Task: estimate the DFT-PBEsol result for the Fe6Ge2P(10-10) surface [P-62m] (5.5 Å thick layer).
Answer: calculated band gap Eg 0.00 eV

Q: What does HSE12s give for the (11-20) surface of BaMgCu2 [R-3m] (6.8 Å film)?
A: The calculated band gap Eg is 0.00 eV.

Task: estimate the HSE03+SOC result for the BaMg2Ge2(100) surface [I4/mmm] (6.9 Å thick layer).
Answer: calculated band gap Eg 0.00 eV

Q: What does DFT-PBEsol give for CuAlSeTe [Cc]?
A: The calculated band gap Eg is 0.98 eV.

Task: estimate the DFT-HSE06 result for Pb5STe4 [Immm].
Answer: calculated band gap Eg 0.97 eV

Task: estimate the DFT-HSE06 result for AgZn4 [I4/mmm].
Answer: calculated band gap Eg 0.00 eV

When YVO4 (I41/amd) is measured, the band gap is 3.8 eV (zircon, single crystal, optical absorption and reflectance).
Task: estimate the LAK result for YVO4 [I41/amd].
Answer: calculated band gap Eg 3.50 eV

Q: What does HISS give for the PtNi3Al4(100) surface [I4/mmm] (10.3 Å thick layer)?
A: The calculated band gap Eg is 0.00 eV.

Measurements on bulk Si (4-layer polytype, P63/mmc) find a band gap of 1.2 eV (optical transmission).
Q: What does DFT-HSE06 give for the (10-11) surface of hexagonal diamond Si [P63/mmc] (13.2 Å film, hydrogen-capped)?
A: The calculated band gap Eg is 1.29 eV.

Q: What does mTASK give for CaTiN2 [Pmmn]?
A: The calculated band gap Eg is 1.56 eV.

Task: estimate the DFT-PBEsol result for SrNi4In2 [I4/mcm].
Answer: calculated band gap Eg 0.00 eV

Task: estimate the r2SCAN-L result for Au8Ga2Sb [C2/m].
Answer: calculated band gap Eg 0.00 eV

Q: What does DFT-HSE06 give for Sn2HfSiO6 [R3]?
A: The calculated band gap Eg is 2.85 eV.

In experiments on bulk LuPO4 (I41/amd), the band gap is 8.27 eV (approximate).
Q: What does WC give for the scheelite LuPO4(001) surface (8.2 Å thick layer)?
A: The calculated band gap Eg is 5.03 eV.

Q: What does OFR2 give for BaNd2CoO5 [Immm]?
A: The calculated band gap Eg is 0.00 eV.

Q: What does HISS+SOC give for the (100) surface of Ru2PtCuAl2 [Cmmm] (8.3 Å film)?
A: The calculated band gap Eg is 0.00 eV.

Task: estimate the DFT-HSE06 result for the KInS(001) surface [Cmcm] (9.0 Å thick layer).
Answer: calculated band gap Eg 1.60 eV

Q: What does DFT-HSE06 give for the RhCu4Al5(110) surface [P4/m] (13.9 Å thick layer)?
A: The calculated band gap Eg is 0.00 eV.

Q: What does HSEsol give for PdZrMoSe6 [Cm]?
A: The calculated band gap Eg is 0.00 eV.

Task: estimate the DFT-HSE06 result for the (100) surface of TiV3 [P4/nmm] (6.0 Å film).
Answer: calculated band gap Eg 0.00 eV

Task: estimate the HISS+SOC result for the TlPbBr3(110) surface [Cmcm] (12.4 Å thick layer).
Answer: calculated band gap Eg 3.27 eV

Task: estimate the vdW-DF3-opt2 result for Mg3BN3 [P4/mmm].
Answer: calculated band gap Eg 0.32 eV

Task: estimate the AM05 result for the ordered Nb2W2.5Mo0.5(101) surface [P4/mmm] (12.5 Å thick layer).
Answer: calculated band gap Eg 0.00 eV

Q: What does mTASK give for a (100)-oriented slab of RbIn4I5 (slab thickness ca. 11 Å, Miller indices {310} in the underlying cubic lattice, Tl substitution at the outermost In positions)?
A: The calculated band gap Eg is 3.48 eV.

Task: estimate the r2SCAN+SOC result for TaNbPd [P4/nmm].
Answer: calculated band gap Eg 0.00 eV

Task: estimate the DFT-r2SCAN result for the Y2ZnSn(010) surface [P2_1/m] (4.2 Å thick layer).
Answer: calculated band gap Eg 0.00 eV

Q: What does DFT-HSE06 give for BaSbAsP [Cm]?
A: The calculated band gap Eg is 0.66 eV.

Task: estimate the DFT-HSE06 result for VMo3B4 [Pm].
Answer: calculated band gap Eg 0.00 eV

Q: What does TASK give for Pt3TiTeSe7 [Cm]?
A: The calculated band gap Eg is 0.00 eV.

Task: estimate the DFT (LDA) result for ZrAuIn [P6_3mc].
Answer: calculated band gap Eg 0.00 eV

In the lab, In0.75Al0.25P (alloy, P63mc) shows a band gap of 2.05 eV (nanostructure, 300 K, cathodoluminescence).
Q: What does DFT-HSE06 give for the ordered In0.75Al0.25P(11-20) surface [R-3m] (3.8 Å thick layer)?
A: The calculated band gap Eg is 0.51 eV.

Q: What does DFT-HSE06 give for the LaScAl2(110) surface [P4/mmm] (12.5 Å thick layer)?
A: The calculated band gap Eg is 0.00 eV.